Simulation summary

PBE run on orthorhombic GaAl₃PSbAs₂ in Amm2, #38, +1.2% (001) biaxial strain finished: theoretical lowest direct bandgap = 0.666 eV
PBE run on wurtzite CdSe finished: theoretical lowest direct bandgap = 0.507 eV; vs lab value: band gap = 1.8 eV (295 K)
PBE run on hexagonal InScO₃ in P6₃/mmc, #194 finished: theoretical lowest direct bandgap = 2.237 eV
PBEsol run on orthorhombic SrPbHfTiO₆ in Pmm2, #25, uniaxial strain ∥ [100]: -3.6%, transverse dimensions constant finished: theoretical lowest direct bandgap = 2.809 eV
HSE06 run on CdHgBr4 in P-4m2, +2% biaxial strain in the (001) plane, other dimensions held finished: theoretical lowest direct bandgap = 2.657 eV
PBE0@PBE run on rhombohedral Li₂BiNbO₆ in R3, #146, -0.5% (0001) biaxial strain finished: theoretical lowest direct bandgap = 3.993 eV
HSE06@PBE run on hexagonal LaAgO₂ in P6₃/mmc, #194 finished: theoretical lowest direct bandgap = 4.375 eV
GW (G₀W₀@PBE) run on Al3GaSb4 in P-43m, +2% biaxial strain in the (001) plane finished: theoretical lowest direct bandgap = 1.079 eV
LDA run on 2H-SiC finished: theoretical lowest direct bandgap = 3.987 eV; vs lab value: SiC (3C, F-43m): smallest direct gap = 6.0 eV (298 K)
HSEsol run on Li2TaNbO6 in R3 finished: theoretical lowest direct bandgap = 4.993 eV
PBE0@PBE run on trigonal Mg₂Zn₂SSe₃ in P3m1, #156 finished: theoretical lowest direct bandgap = 3.650 eV
GW (G₀W₀@PBE) run on B1 AlN, (111) biaxial strain, ε∥ = +2%, ε⊥ = 0 finished: theoretical lowest direct bandgap = 6.340 eV; vs lab value: AlN (F-43m): smallest direct gap = 5.93 eV (film, spectroscopic ellipsometry)